Computed values

| compound | space group | case | theory | remark | highest phonon wavenumber at q = 0 (without LO–TO splitting) [1/cm] | experiment |
|---|---|---|---|---|---|---|
| Au₂HgSiS₄ | I4̄2m, #121 | - | PET-OMat-S (machine-learned potential) | without LO-TO splitting | 454 | - |
| Na₃Sr₃AsSb₂ | P6̄2m, #189 | at 6 GPa | HSE06 hybrid DFT | without LO-TO splitting | 241 | - |
| V2CSi | Pmn21 | - | MACE-MPA-0 (machine-learned potential) | without LO-TO splitting | 572 | - |
| CuCdAlS₃ | Cm, #8 | -2% biaxial strain in the (001) plane | r2SCAN meta-GGA | without LO-TO splitting | 474 | - |
| Na₄CuNCl₂ | Immm, #71 | - | PET-OMat-S (machine-learned potential) | without LO-TO splitting | 686 | - |
| Sr₂AlAsO₆ | Fm3̄m, #225 | - | r2SCAN meta-GGA | without LO-TO splitting | 800 | - |
| Ti₂CuPb | P4/mmm, #123 | - | HSE06 hybrid DFT | without LO-TO splitting | 277 | - |
| Hf₃Te₂ | I4/mmm, #139 | +1.5% biaxial strain in the (001) plane | rVV10 | without LO-TO splitting | 167 | - |
| 1T-SiTe₂ | - | +2% uniaxial strain along [11-20], other dimensions held | rVV10 | without LO-TO splitting | 268 | - |
| Ca₂ZnWO₆ | I4/m, #87 | - | HSE06 hybrid DFT | without LO-TO splitting | 881 | - |
| ordered Lu₃Al₀.₅Ga₀.₅N | Fm3̄m, #225 | on the lattice of Sc6AlGaN2 | PET-OMat-S (machine-learned potential) | without LO-TO splitting | 570 | - |
| ZrAuCl₆ | P1̄, #2 | - | rVV10 | without LO-TO splitting | 327 | - |
| Ga₂AlTe₃ | C2/m, #12 | +1.2% uniaxial strain along [010] | r2SCAN+D3(BJ) | without LO-TO splitting | 378 | - |
| Zr5Al | Cmmm | - | DFT (PBEsol) | without LO-TO splitting | 252 | - |
| Ti₂AlRh | P4/mmm, #123 | - | DFT-LDA | without LO-TO splitting | 373 | - |
| tetragonal KNbO₃ | - | -3% uniaxial strain along [001] | optB88-vdW | doubtful; without LO-TO splitting | 535 | unstrained KNbO3 (orthorhombic perovskite, Amm2): highest zone-centre phonon 600 cm⁻¹ (ceramic, 300 K, Raman) |
| Sr₂BaIn | P4mm, #99 | on the lattice of Sr2BaAl | SevenNet-0 (machine-learned potential) | without LO-TO splitting | 89 | - |
| ordered Mg₀.₅Zn₀.₅S | Pmc2₁, #26 | - | DFT (PBEsol) | without LO-TO splitting | 351 | - |
| PtPd₂Cd | P4/mmm, #123 | - | PET-OMAD-S (machine-learned potential) | without LO-TO splitting | 206 | - |
| B20 MnSi | P213 | - | DFT (PBEsol) | without LO-TO splitting | 481 | highest zone-centre phonon 447 cm⁻¹ (single crystal, 288 K, Raman scattering) |
| Ag2ZnSnTe4 | I-4 | - | SevenNet-l3i5 (machine-learned potential) | without LO-TO splitting | 164 | - |
| RhSn₂ | I4/mcm, #140 | +1% biaxial strain in the (001) plane | HISS | without LO-TO splitting | 246 | - |
| ordered Nb₂In₀.₅Ga₀.₅ | C2/m, #12 | - | DFT (PBEsol) | without LO-TO splitting | 224 | - |
| ordered CaHg₀.₅Zn₀.₅Te₂ | R3m, #160 | - | r2SCAN meta-GGA | without LO-TO splitting | 231 | - |